Simulation summary

Formula  Symmetry  Method  Remark  Formation enthalpy [eV atom⁻¹]  measured
Pd$_2$Ga  I4/mcm  r²SCAN  -  -0.5  Pd2Ga (Pnma): formation enthalpy = -193 kJ/mol (give or take 0.021, by high-temperature direct synthesis calorimetry)
ordered Ba$_{0.5}$Ca$_{0.5}$CuAs  P$\bar{3}$m1  GGA-PBEsol  -  -0.8  -
TaW$_2$Mo$_3$Co$_7$  R3m  PET-OMat-S (machine-learned potential)  -  -0.1  -
Sr$_2$AlBiO$_6$  I4/m  SevenNet-0 (machine-learned potential)  -  -2.3  -
ordered In$_{0.5}$Ga$_{0.5}$P$_{0.25}$Sb$_{0.75}$  P4mm  GGA-PBEsol  -  0.1  -
Mn2FeNi9  P-3m1  rVV10  doubtful: it includes the strain energy of another functional's geometry  -0.1  -
Sr4Ga2Ge2BiAs  Pm  mBEEF  doubtful: it includes the strain energy of another functional's geometry  -0.6  -
ordered Cd$_{0.75}$Zn$_{0.25}$S$_{0.75}$Te$_{0.25}$  Amm2  DFT-LDA  doubtful: it includes the strain energy of another functional's geometry  -0.4  -
CaAg6Ga2  P4/mmm  r2SCAN-L  -  -0.2  -
Ir$_5$RhCo$_{10}$  C222  r²SCAN  doubtful: it includes the strain energy of another functional's geometry  0.1  -
Co$_4$ZnIn$_3$  P4/mmm  DFT-LDA  doubtful: it includes the strain energy of another functional's geometry  0.0  -
MnAu2Ag6  P-1  r²SCAN  -  -0.1  -
Y3CuO  P4/mbm  r²SCAN  -  -1.3  -
FeSnAl  I4mm  PET-OMat-S (machine-learned potential)  -  0.0  -
CrTa$_2$Se$_4$  C2/m  GGA-PBEsol  -  -0.7  -
ScTl$_3$C$_3$  P6$_3$/mmc  r²SCAN  -  1.0  -
LaPd  P6$_3$/mmc  RPA@r2SCAN  -  -0.7  LaPd (Cmcm): formation enthalpy = -150 kJ/mol (298 K, high temperature calorimetry)
CoAu$_2$Sn$_2$  P3m1  PET-OMat-S (machine-learned potential)  doubtful: it relaxed to a cell whose proportions differ from the given one's by over 8%  0.0  -
V2MoAl  P42/mmc  MS-PBEl  doubtful: it includes the strain energy of another functional's geometry  -0.2  -
Cu$_2$C$_3$S$_3$  P$\bar{1}$  HSE  doubtful: it includes the strain energy of another functional's geometry  0.0  -
ordered Zr$_{0.8}$Ti$_{0.2}$N  R$\bar{3}$m  PET-OMat-S (machine-learned potential)  -  -1.8  -
Sc2GeTe  P-3m1  HSE  doubtful: it includes the strain energy of another functional's geometry  -1.0  -
C$_{10}$H$_8$N$_3$O$_6$V  C2  DFT-LDA  doubtful: it includes the strain energy of another functional's geometry  -0.7  -
MgS  P4$_2$/mnm  r²SCAN  -  -1.6  MgS (Fm-3m): formation enthalpy = -346 kJ/mol (298.15 K)
Ca$_2$BiInS$_5$  Cmc2$_1$  r²SCAN  -  -1.4  -
Sr2Ba2Mg2P2BiSb  Cm  vdW-DF3-opt1  doubtful: it includes the strain energy of another functional's geometry  -1.0  -
YZnPS  R$\bar{3}$m  rev-vdW-DF2  -  -1.2  -
YGe$_2$  P6/mmm  RPA@r2SCAN  -  -0.5  -
Zn$_6$SSe$_2$Te$_3$  Pmm2  DFT-LDA  doubtful: it includes the strain energy of another functional's geometry  -0.5  -
YTaN2O  Ima2  MACE-MPA-0 (machine-learned potential)  -  -2.0  -
Ba$_2$CN$_2$H$_2$  P$\bar{3}$m1  rev-vdW-DF2  -  -0.7  -
ZrMnIrGe  F$\bar{4}$3m  RPA@r2SCAN  -  -0.4  -